First-principles data

Within r²SCAN+D4, PtHfSe$_2$S$_2$ [P2/m] is found to have an E$_f$ of -0.99 eV/atom.

YTh$_5$C$_4$ [P$\bar{3}$m1] (spin-restricted) was studied in r²SCAN, where its E$_f$ equals -0.31 eV/atom.

GeTe [P6$_3$mc] was studied in r²SCAN, where its E$_f$ equals 0.04 eV/atom. When GeTe (R3m) is measured, the formation enthalpy is -49.5 kJ/mol (powder, 298 K).

BaIn$_6$Sb$_2$ [P4/mmm] was studied in r²SCAN, where its E$_f$ equals -0.27 eV/atom.

SrLaNbO$_4$ [I4mm] was studied in r²SCAN+rVV10, where its E$_f$ equals -3.07 eV/atom.

Within r²SCAN, Ti$_4$NbC$_4$N [C2/m] is found to have an E$_f$ of -1.14 eV/atom.

NaMg$_2$CdIn$_2$ [P4/mmm] was studied in r²SCAN, where its E$_f$ equals -0.15 eV/atom.

Within r²SCAN+D4, SbOF [P21/c] is found to have an E$_f$ of -1.93 eV/atom.

CuSb [P6$_3$/mmc] was studied in PBEsol, where its E$_f$ equals 0.00 eV/atom.

Within vdW-DF-cx, Nb$_2$Sb$_2$S$_4$F [R$\bar{3}$m] is found to have an E$_f$ of -1.07 eV/atom.

Within r²SCAN+D4, TiO(SO4) [Cc] is found to have an E$_f$ of -2.24 eV/atom. In experiments on TiO(SO4) (phase not stated), the formation enthalpy is -1637 kJ/mol (298 K).

Within r²SCAN+rVV10, NaCaAs [P4/nmm] is found to have an E$_f$ of -1.02 eV/atom.

Within r²SCAN+rVV10, RbYO$_2$ [P6$_3$/mmc] is found to have an E$_f$ of -3.02 eV/atom.

ScRh$_3$H$_3$ [R3m] was studied in r²SCAN, where its E$_f$ equals -0.48 eV/atom.

Within PBE, LiMg$_2$Ga [Fm$\bar{3}$m] is found to have an E$_f$ of -0.18 eV/atom.

Within r²SCAN, LiPt$_2$Zn [Fm$\bar{3}$m] is found to have an E$_f$ of -0.64 eV/atom.

Ho$_2$MgTiO$_6$ [P2$_1$] was studied in r²SCAN, where its E$_f$ equals -3.59 eV/atom.

RaAgAu [Pmmm] was studied in r²SCAN, where its E$_f$ equals -0.51 eV/atom.

V$_2$MoO$_8$ [Cm] was studied in r²SCAN, where its E$_f$ equals -2.28 eV/atom.

ThBeAlSi2 [P3m1] was studied in r²SCAN, where its E$_f$ equals -0.27 eV/atom.

Within r²SCAN, CdSnSCl2 [Cmcm] is found to have an E$_f$ of -1.03 eV/atom.

Within r²SCAN, LaRhIn$_2$ [Cmcm] is found to have an E$_f$ of -0.77 eV/atom.

ThNbN3 [Pm-3m] was studied in r²SCAN, where its E$_f$ equals -1.34 eV/atom.

BaNbO$_2$N [P4mm] was studied in PBEsol, where its E$_f$ equals -2.35 eV/atom.

Within r²SCAN+rVV10, ZrSn$_2$F$_8$ [C2/m] is found to have an E$_f$ of -3.15 eV/atom.

Within r²SCAN+rVV10, PbI2 [C2/m] is found to have an E$_f$ of -0.72 eV/atom. When PbI2 (P-3m1) is measured, the formation enthalpy is -0.606 eV/atom (298 K).

MoCrB$_2$ [I4$_1$md] was studied in PBE, where its E$_f$ equals -0.49 eV/atom.

Cs$_2$NaAlP$_2$ [Ibam] was studied in rev-vdW-DF2, where its E$_f$ equals -0.62 eV/atom.

Within r²SCAN, HgZn2F6 [P-31m] is found to have an E$_f$ of -2.24 eV/atom.

CeCoSi$_2$ [Cmcm] was studied in r²SCAN, where its E$_f$ equals -0.73 eV/atom.

Within r²SCAN, ZnCN$_2$ [P4$_2$/mmc] is found to have an E$_f$ of -0.10 eV/atom.

D8m W$_5$Si$_3$ was studied in r²SCAN, where its E$_f$ equals -0.16 eV/atom. As measured, W5Si3 (I4/mcm) has a formation enthalpy of -134 kJ/mol (single crystal).